- La-Mg compound LaMg₃ [P6₃/mmc, hexagonal]: r2SCAN volume 27.6 Å³/atom; vs experimental value: LaMg3 (Fm-3m): volume = 26.29 Å³/atom (diffraction)
- KCr₅Se₈ (potassium chromium selenide) [C2/m, monoclinic]: r2SCAN volume 21.9 Å³/atom
- Ti4InPN2 [P-6m2]: r2SCAN volume 13.2 Å³/atom
- Tl₂SrPu₃O₁₂ (thallium strontium plutonium oxide) [P-1, triclinic]: r2SCAN+U volume 16.8 Å³/atom
- Sr-Au-In compound Sr₁₂Au₅In [Immm, orthorhombic]: r2SCAN volume 36.5 Å³/atom
- Cs2NbSBr5 [I4mm]: r2SCAN+rVV10 volume 33.2 Å³/atom
- Nb-Au-Zn compound NbAuZn₂ [P4/mmm, tetragonal]: r2SCAN volume 15.8 Å³/atom
- BaGe₂InS₆ [C2/c, monoclinic]: r2SCAN+rVV10 volume 24.5 Å³/atom
- F₂INaPb [Cmcm, orthorhombic]: r2SCAN volume 22.4 Å³/atom
- Mn2NbGa [Fm-3m]: r2SCAN volume 15.0 Å³/atom
- Cs₃La₂PuTe₆ (cesium lanthanum plutonium telluride) [C2/m, monoclinic]: r2SCAN+rVV10 volume 42.2 Å³/atom
- RaGd₂CoO₅ (radium gadolinium cobalt oxide) [Immm, orthorhombic]: r2SCAN+U volume 14.5 Å³/atom
- Y3Rh2Pd [P4/mmm]: r2SCAN volume 20.4 Å³/atom
- C10H12ClNO [P-1]: r2SCAN+rVV10 volume 9.2 Å³/atom
- Zn2FeTaO6 [P21/m]: r2SCAN+U volume 10.4 Å³/atom
- Ca₂Fe₂O₅ (calcium iron oxide) [Pbam, orthorhombic]: r2SCAN+U volume 11.9 Å³/atom; vs experimental value: Ca2Fe2O5 (Pnma): volume = 12.40 Å³/atom (diffraction)